Computed values

At the HSE12 level, the (0 1 0) face of Fe2 Ni1 Pd1 Pt2 (Cm) (t_film = 5.7 Å) shows an electronic DOS in a window of about ±0.2 eV centered on the Fermi energy of 0.184 states/eV per atom, a near-E_F spin polarization of -15.58 % and a largest on-site spin moment of 3.614 μ_B.
According to MS-B86bl, the (1 0 0) face of Ca1 Co1 Ru1 Si2 (I-4m2) (t_film = 10.0 Å) has a WF of 4.0 eV.
As measured, Mo1 Te2 (P63/mmc) has a smallest direct gap of 1.06 eV (roughly, as the A exciton's energy, at an unstated temperature, by spectroscopic ellipsometry, on exfoliated multilayer flakes). According to HISS, a 2D form of Mo1 Te2 (P6_3mc) (thickness of 2 layers) has a calculated minimum direct band gap of 1.517 eV.
According to HSE06, the (1 0 0) face of C1 Hf3 N2 Nb1 (I4mm) (t_film = 9.0 Å) has a WF of 2.9 eV.
According to TM, a neutral vacancy on the Ca sublattice (next to 1 Ca, 3 La and 12 Zn) in Ca3 La1 Zn8 (P3) (36-atom host supercell) has an electronic DOS in a window of about ±0.4 eV centered on the Fermi energy of 0.512 states/eV per atom.
At the PBEsol level, Ga at the Ni position (site 2 of 5) in Co2 Fe4 Ni9 Pt1 (Pmmm) (Ga doping level: 11.1%) shows an electronic DOS in a window of about ±0.4 eV centered on the Fermi energy of 0.905 states/eV per atom, a near-E_F spin polarization of -55.70 %, a M_tot per cell of 18.88 μ_B and a largest on-site spin moment of 2.887 μ_B.
According to LDA, Ge at the C position (site 4 of 4) in C4 Nb1 Ta7 (P3m1) (substitution level 1/16) (remark: doubtful: it includes the strain energy of another functional's geometry) has an energy of substitution of 4.9 eV.
According to CHGNet 0.3.0 (machine-learned potential), Br2 Co1 F2 K2 (C2/m) has a Voigt–Reuss–Hill shear modulus of 7.42 GPa, a polycrystalline Young's modulus (Hill) of 20.08 GPa and an isotropic Poisson ratio (VRH) of 0.353.